Simulation summary

compound & space group & system & experimental value & functional & remark & result \\
\hline
thoreaulite (SnTa$_2$O$_6$) & - & - & - & r²SCAN & - & calculated density 8.20 g/cm^3; cohesive energy per atom 6.77 eV/atom \\
monoclinic strontium calcium molybdenum oxide SrCaMoO$_5$ & #14 & - & - & r²SCAN & - & calculated density 4.85 g/cm^3; cohesive energy per atom 5.79 eV/atom \\
Ni2Fe6O9(TeO3)2 & R32 & - & - & r2SCAN+U+rVV10 & - & calculated density 5.35 g/cm^3; decomposition energy (negative if stable) 33 meV/atom \\
orthorhombic LiB$_2$C$_5$N & #38 & (100) surface plane & - & r²SCAN & - & surface energy per unit area 0.06 J m-2 \\
orthorhombic cobalt gallium boride CoGaB & #71 & - & - & r²SCAN & - & mean atomic volume 11.3 A^3/atom \\
triclinic indium vanadium oxide InVO$_3$ & #2 & - & - & r2SCAN+U & - & formation energy from the elements -2.19 eV/atom \\
triclinic SbO$_2$ (antimony dioxide) & #2 & (110) surface plane & - & r²SCAN & - & surface energy per unit area 0.50 J m-2 \\
Mn10Ga3Ge3 & P-62m & - & - & GGA-PBEsol & - & calculated density 7.75 g/cm^3; decomposition energy (negative if stable) 115 meV/atom; electronic density of states at the Fermi level N(E$_F$) 0.69 per eV per atom \\
NiBSb2 & P-1 & - & - & r2SCAN+rVV10 & - & calculated density 6.76 g/cm^3; decomposition energy (negative if stable) 109 meV/atom; cohesive energy per atom 4.25 eV/atom; electronic density of states at the Fermi level N(E$_F$) 0.32 per eV per atom \\
triclinic AgNb$_2$Br$_2$F$_{12}$ & #2 & - & - & rev-vdW-DF2 & - & mean atomic volume 17.3 A^3/atom \\
hexagonal tungsten rhenium carbide WRe$_3$C$_4$ & #187 & - & - & r²SCAN & - & formation energy from the elements 0.08 eV/atom \\
orthorhombic cobalt aluminum sulfide CoAlS$_3$ & #62 & - & - & r²SCAN & - & theoretical band gap 1.50 eV \\
monoclinic lanthanum yttrium nickel telluride LaYNi$_2$Te$_5$ & #10 & - & - & r2SCAN+rVV10 & - & formation energy from the elements -0.85 eV/atom \\
Rb2Se2O7 & P1 & (001) surface & - & r²SCAN & - & surface energy per unit area 0.18 J m-2 \\
orthorhombic magnesium cobalt oxide MgCo$_2$O$_3$ & #36 & - & - & HSE06 & - & formation energy from the elements -1.90 eV/atom \\
CuHg3AlO5 & P21 & - & - & r²SCAN & - & theoretical band gap 0.93 eV \\
trigonal YGeRuO$_6$ & #163 & u: 4.7, double counting: following, bands: pbesol, kelvin: 600 & - & PBEsol+DMFT at 600 K with U = 4.7 eV, paramagnetic & - & DMFT bandgap E$_g$ in the PM phase 1.3 eV; largest PM-state long-lived site magnetic moment along one axis calculated with DMFT 2.41 μ_B; largest instantaneous local magnetic moment along one axis from DMFT 2.72 μ_B \\
Ba3Ni3As4 & P-62m & - & - & r²SCAN & - & mean atomic volume 26.1 A^3/atom \\
CuAl2-type iron digermanide & - & - & ordered moment = 1.2 μB (for Fe) & r²SCAN & - & largest site-resolved magnetic moment 2.08 μ_B; volume magnetization μ$_{0M}$ 0.00 T; magnitude of the spin polarisation of the Fermi-level density of states 0.00 %; magnetic energy difference ΔE = E$_{other}$ − E$_{FM}$ (lowest-energy other order) -68 meV per magnetic atom \\
CdZn4O5 & Cmc21 & - & - & r²SCAN & - & theoretical band gap 0.36 eV \\
tetragonal magnesium palladium carbide MgPdC & #123 & - & - & r²SCAN & - & net spin moment 0.00 Bohr magnetons per atom \\
tetragonal Ba$_4$Sm$_4$Zn$_2$Ni$_2$Mn$_2$Fe$_2$O$_{21}$ & #115 & - & - & a study of an altermagnet's splitting in HSE06 (with r2SCAN's k-mesh correction) & from a coarse k-mesh & HSE06-calculated average altermagnetic (AM) splitting of opposite-spin bands 0.101 eV \\
monoclinic indium aluminum tin oxide InAlSnO$_4$ & #12 & - & - & r2SCAN+rVV10 & - & calculated density 5.54 g/cm^3; decomposition energy (negative if stable) 72 meV/atom; cohesive energy per atom 5.27 eV/atom \\
monoclinic platinum iridium oxide Pt$_2$IrO$_6$ & #10 & - & - & r²SCAN & - & formation energy from the elements -0.73 eV/atom \\
orthorhombic iron ruthenium phosphide FeRuP$_3$ & #31 & - & - & r2SCAN+rVV10 & - & formation energy from the elements -0.58 eV/atom \\
orthorhombic iron vanadium oxide Fe$_3$VO$_6$ & #33 & - & - & HSE06 & - & theoretical band gap 1.57 eV \\
monoclinic SrBeScBO$_5$ & #8 & - & - & r²SCAN & - & net spin moment 0.00 Bohr magnetons per atom \\
trigonal mercury beryllium selenide HgBeSe$_2$ & #152 & - & - & r2SCAN+rVV10 & - & net spin moment 0.00 Bohr magnetons per atom \\
rhombohedral rhenium boride Re$_3$B & #167 & (0001) surface plane & - & r²SCAN & - & electron work function 5.31 eV \\
trigonal titanium tantalum carbide TiTaC & #156 & - & - & r²SCAN & - & calculated density 9.93 g/cm^3; cohesive energy per atom 7.44 eV/atom; electronic density of states at the Fermi level N(E$_F$) 0.659 per eV per atom \\
orthorhombic Ti-Sn compound Ti$_3$Sn & #63 & - & - & r²SCAN & - & modulus of rigidity 53 GPa; modulus of elasticity in tension 137 GPa \\
monoclinic Co$_2$MnO$_5$(OH) & #8 & - & - & the RPA on the volume (on r2SCAN's orbitals) & - & equilibrium volume V$_0$ within the random phase approximation (RPA) 8.48 A^3/atom \\